First-principles data

YNi2Al3 [Cmcm] was studied in r2SCAN meta-GGA, where its average volume per atom equals 15.9 A^3/atom.
Within HSE06 hybrid DFT, rhombohedral Al4C3 [R-3m] is found to have an average volume per atom of 11.4 A^3/atom. Experiment gives it a volume of 11.42 Å³/atom (diffraction).
Within r2SCAN meta-GGA, V3Mn3BeGe2 [P-62m] is found to have an average volume per atom of 13.4 A^3/atom.
Pb2HfO4 [Aea2] was studied in r²SCAN+rVV10, where its average volume per atom equals 15.6 A^3/atom.
Within r2SCAN meta-GGA, BeSiO3 [Aem2] is found to have an average volume per atom of 10.5 A^3/atom.
CsNbS2 [P63/mmc] was studied in HSE06+D3, where its average volume per atom equals 21.0 A^3/atom.
Within DFT (PBE), LaZn3 [Cmcm] is found to have an average volume per atom of 21.5 A^3/atom.
Ca3CSb [Pm-3m] was studied in DFT (PBE), where its average volume per atom equals 24.8 A^3/atom.
RbMnH3 [P63/mmc] was studied in r2SCAN meta-GGA, where its average volume per atom equals 16.4 A^3/atom.
Within DFT (PBE), WReOs7Pd [Amm2] is found to have an average volume per atom of 14.5 A^3/atom.
YOs2 [Fd-3m] was studied in DFT (PBE), where its average volume per atom equals 18.1 A^3/atom.
Within r²SCAN+U, CaCr3O4 [Pm-3n] is found to have an average volume per atom of 11.4 A^3/atom.